First-principles data

LAK run on trigonal CaAl₂C₂ in P3̄m1 finished: volume = 13.0 Å³ per atom
DFT-PBEsol run on monoclinic Sr₃Ca₃GeO₈ in C2/m, ε_biax = -3% in the (001) plane finished: volume = 14.5 Å³ per atom
optB86b-vdW run on hexagonal Ti₆PtSn₂ in P6̄2m finished: volume = 17.9 Å³ per atom
DFT-HSE06 run on orthorhombic In₄GaAs₅ in Imm2 finished: volume = 27.3 Å³ per atom
MS-B86bl run on chalcopyrite ZnSnN₂ in I4̄2d, at 5 GPa finished: volume = 13.3 Å³ per atom
MS-B86bl run on trigonal SnSi₇ in P3m1 finished: volume = 21.9 Å³ per atom
MS0 run on tetragonal TiNbMoZn in P4mm finished: volume = 15.9 Å³ per atom
rVV10 run on triclinic ZrTiS₄Br₃Cl in P1 finished: volume = 24.9 Å³ per atom
rVV10 run on trigonal HfZrNbTe₆ in P3m1, ε_biax = -0.8% in the (0001) plane finished: volume = 29.8 Å³ per atom
DFT-r2SCAN run on monoclinic Au₄SnSb in C2/m finished: volume = 21.2 Å³ per atom
DFT-r2SCAN run on monoclinic Y₄S₄TeSe in C2/m finished: volume = 29.0 Å³ per atom
PET-OMAD-S (machine-learned potential) run on RbScO2 in P63/mmc, at 1.5 GPa finished: volume = 14.1 Å³ per atom; vs observed: RbScO2 (P63/mmc) at ambient pressure: volume 14.63 Å³/atom (diffraction)